Measurements on unstrained CdTe (F-43m) find a volume of 34.01 Å³/atom (diffraction). With r²SCAN, we obtain for cinnabar cadmium telluride (-1.2% biaxial strain parallel to (10-10)) a V/N of 31 Å³ per atom.
With AM05, we obtain for Sn5GeSi4 [Imm2] a V/N of 27 Å³ per atom.
With r²SCAN, we obtain for Co2 Pd1 Pt1 Si2 [P4mm] (uniaxial strain ∥ [110]: +2.25%) a V/N of 13 Å³ per atom.
Calculations on Hf1 N1 Sb1 Zr1 [P-6m2] with r²SCAN-L yield a V/N of 17 Å³ per atom.
Calculations on Cs1 Cu1 K4 O2 Se1 [P4/mmm] (uniaxial strain ∥ [001]: +1.5%) with PBEsol+D3 yield a V/N of 28 Å³ per atom.
With HSE, we obtain for Ba1 In4 Sr3 Zn4 [Pm] a V/N of 28 Å³ per atom.
With r²SCAN, we obtain for SnPbGe2 [Pmc21] a V/N of 30 Å³ per atom.
With GGA-PBEsol, we obtain for Ag2 S3 Sc2 Se1 [C2] (-2% biaxial strain parallel to (001)) a V/N of 24 Å³ per atom.
Calculations on Ag1 In2 Sc3 Se8 [R3m] with HSE yield a V/N of 26 Å³ per atom.
Calculations on 3R delafossite YCuO2 with r²SCAN yield a V/N of 15 Å³ per atom.
With r²SCAN, we obtain for N1 P1 Ti2 [P63/mmc] a V/N of 12 Å³ per atom.
With HSE06+D3(BJ), we obtain for Nb4 S3 Se5 [P3m1] (uniaxial strain ∥ [1-100]: +1.2%) a V/N of 20 Å³ per atom.
Calculations on La2 O2 Sb1 [I4/mmm] with r²SCAN yield a V/N of 23 Å³ per atom.
Calculations on Cl6 Ge1 Na2 Sn1 [R3] (uniaxial strain ∥ [1-100]: -0.5%) with GGA-PBEsol yield a V/N of 28 Å³ per atom.
With GGA-PBEsol, we obtain for TaCuGe2 [P4/mmm] a V/N of 15 Å³ per atom.
Calculations on In2 Sn2 Te5 [Cm] with HSE yield a V/N of 34 Å³ per atom.